Calculated properties

B3LYP gives BeTe (F-43m) (on the r2SCAN structure) a calculated minimum direct band gap of 4.97 eV. When BeTe (F-43m) is measured, the smallest direct gap is 4.1 eV (298 K).
MACE-MPA-0 (a learned potential that was trained on PBE), at its own relaxed structure and not DFT's predicts that tetragonal LuAu₂ (I4/mmm, no. 139) has a volume per atom of 20.2 Å³ per atom.
r2SCAN0 gives orthorhombic BaHgSe₂ (Pmc2₁, no. 26) (structure from r2SCAN with the rVV10 vdW correction) a calculated band gap of 2.33 eV. As measured, it has a band gap of 1.56 eV (optical diffuse reflectance spectroscopy).
PET-OMat, Reuss's bound at 300 K, on a structure that the potential relaxed and DFT didn't gives zinc-blende AlP (F-43m) a bulk modulus of 81 GPa. Measurements on it find a bulk modulus of 95 GPa.
optB88-vdW gives K2Mg(CO3)2 (R-3m) a C33 of 66.1 GPa, a C44 of 9.5 GPa and a C66 of 60.5 GPa.
optB86b-vdW gives MgCu2-type ScNi₂ a spin magnetic moment of Sc of 0.00 μ_B and a spin magnetic moment of Ni of 0.00 μ_B.
r²SCAN gives tetragonal MnGeAs₂ (I4̄2d, no. 122) a calculated band gap of 1.08 eV.
r²SCAN predicts that chalcopyrite ZnSnP₂ has a length of lattice vector a of 5.651 Å and a unit-cell edge length c of 11.324 Å. Measurements on it find a = 5.65, c = 11.3 Å.